Simulation summary

InAlSb2 (P-4m2), -0.5% uniaxial strain along [100] by PBE => reciprocal of the direction-averaged inverse hole effective mass 0.060 mₑ, E(ε) − E(0) 0.236 meV atom⁻¹, σ_uniaxial (tensile > 0) -0.327 GPa
Cd3Se2Te (Cmc21) by HSE06@PBE => calculated E_g 1.46 eV
ZrMo3Se3Te5 (Pm, no. 6) by optB88-vdW => average DOS within approximately ±0.4 eV of the Fermi level 0.467 states/eV per atom
Ti3NiSi8 (Pm-3m) by PBE => mass density 3.537 g/cc, mean nearest-neighbor separation 2.356 Å, unit-cell parameter a 5.853 Å, ⟨d_NN⟩ (Ti site, 8-fold coordination) 2.637 Å
manganese cobalt nickel antimonide Mn2CoNiSb2 (R3m, no. 160), pressure: 6 GPa by PBEsol => total magnetic moment per atom 1.17 μB/atom
Ba2TiMnO6 (P4/mmm), on the lattice of Sr2TiMnO6 by RPBE (remark: doubtful) => average DOS within approximately ±0.2 eV of the Fermi level 0.157 states/eV per atom, spin polarization ratio near the Fermi energy 94.32 %
BaCaZr2O6 (I-42m), on the lattice of BaCaTi2O6 by r²SCANh => calculated E_g 5.62 eV
mercury cadmium telluride Hg2CdTe3 (C2, no. 5), biaxially strained by +2.4% in the (001) plane, cell otherwise fixed by HSE06@PBE => calculated E_g 1.27 eV
MoGeSi (I4mm, no. 107), biaxially strained by +2.4% in the (110) plane, cell otherwise fixed by r²SCAN+rVV10 => average DOS within approximately ±0.2 eV of the Fermi level 0.109 states/eV per atom
cesium lead tin selenide Cs4PbSnSe6 (Cm, no. 8), +1% (001) biaxial strain by PBE => unit-cell parameter a 15.47 Å, lattice constant b 7.729 Å, cell parameter along the c axis 10.93 Å, mass density 4.180 g/cc, mean nearest-neighbor separation 2.946 Å, minimum first-shell coordination distance d_min of Cs 3.657 Å
NiAs-type CrSb by LDA => average DOS within approximately ±0.2 eV of the Fermi level 0.600 states/eV per atom, mean Fermi velocity ⟨v_F⟩ 4.340 10⁵ m/s, spin polarization ratio near the Fermi energy 19.77 %, maximum site-projected spin moment 2.708 μB; vs measured: ordered moment = 2.7 μB (hexagonal, for Cr, neutron diffraction)
iron titanium oxide Fe2TiO5 (Cmc21, no. 36), uniaxial [100] strain of -1.5% by PET-OMat-S (machine-learned potential) => cell volume per atom 11.8 A^3/atom; vs measured: unstrained Fe2TiO5 (C2/c): volume = 10.43 Å³/atom (diffraction)
Hg2Mg3S4Se (R3m, no. 160), -2% (0001) biaxial strain by PW91 => reciprocal of the direction-averaged inverse hole effective mass 0.240 mₑ, E(ε) − E(0) 5.633 meV atom⁻¹, mean in-plane stress σ_∥ (positive = tensile) -1.764 GPa
NaHSO4 (P21/c, no. 14), [100], [010] shear strain component = +2.4% by MACE-MPA-0+D3(BJ) (machine-learned potential) => E(ε) − E(0) 0.492 meV atom⁻¹, shear stress τ 0.548 GPa
AlYO3 (P3m1) by SevenNet-0 (machine-learned potential) (remark: without LO-TO splitting) => highest Γ-point phonon frequency 777 cm⁻¹
barium strontium titanium oxide Ba2SrTi3O9 (Cmmm, no. 65), under uniaxial strain of -3.6% in the [010] direction, other dimensions fixed by r2SCAN => calculated E_g 2.11 eV
ScFe5 (P6/mmm) by PBE => cell volume per atom 13.3 A^3/atom
potassium sodium sulfide KNa5S6 (Amm2, no. 38) by PET-MAD-S 1.6 (machine-learned potential) => compression modulus 26 GPa
tantalum vanadium carbide TaVC2 (P3m1, no. 156) by revPBE => total magnetic moment per atom 0.07 μB/atom
titanium oxide TiO2 (Fd-3m, no. 227) by GW (G0W0@PBE) => calculated E_g 5.63 eV; vs measured: TiO2 (phase not stated): band gap = 3.2 eV
alpha-quartz SiO2 (P3121, no. 152) by PBE+D4 (remark: doubtful) => reciprocal of the direction-averaged inverse hole effective mass 3.528 mₑ
hcp Pt, +4.5% (0001) biaxial strain by PBEsol => mean Fermi velocity ⟨v_F⟩ 2.838 10⁵ m/s, E(ε) − E(0) 58.16 meV atom⁻¹, mean in-plane stress σ_∥ (positive = tensile) 9.655 GPa
Pt-Ag-Cu compound PtAgCu3 (R3m, no. 160), +2.4% (11-20) biaxial strain by PBE => average DOS within approximately ±0.2 eV of the Fermi level 0.341 states/eV per atom, E(ε) − E(0) 11.82 meV atom⁻¹, mean in-plane stress σ_∥ (positive = tensile) 5.630 GPa
Na5Sb5P6H2 (Cm, no. 8) by PBEsol+D3(BJ) => electron band mass 0.45 mₑ
CO2 (P42/mnm, no. 136) by LDA => calculated E_g 0.40 eV
In4Al2P3Sb3 (Cm, no. 8) by PBEsol => compression modulus 57 GPa
rhombohedral CdSnO3 by SevenNet-0 (machine-learned potential) => energy per atom referenced to the Cm structure -116.7 meV atom⁻¹
Fe-Al compound FeAl (Pm-3m, no. 221), -1% (001) biaxial strain by PBE => average DOS within approximately ±0.2 eV of the Fermi level 1.106 states/eV per atom, mean Fermi velocity ⟨v_F⟩ 3.044 10⁵ m/s, spin polarization ratio near the Fermi energy -77.02 %, maximum site-projected spin moment 0.741 μB, E(ε) − E(0) 1.833 meV atom⁻¹, mean in-plane stress σ_∥ (positive = tensile) -2.391 GPa; vs measured: unstrained FeAl (Pm-3m): ordered moment = 0 μB (for Fe)
Mg-Ni-Zn compound MgNi2Zn (Fm-3m, no. 225) by PBEsol => cell volume per atom 12.4 A^3/atom
GeSi2 (C2/m, no. 12), -3% (001) biaxial strain by PW91 => E(ε) − E(0) 21.67 meV atom⁻¹, mean in-plane stress σ_∥ (positive = tensile) -5.479 GPa
Sn (Pm-3m) by PBE+D2 => average DOS within approximately ±0.4 eV of the Fermi level 0.548 states/eV per atom
MnPtAgPb (F-43m) by MACE-MPA-0 (machine-learned potential) => E_form 0.07 eV/atom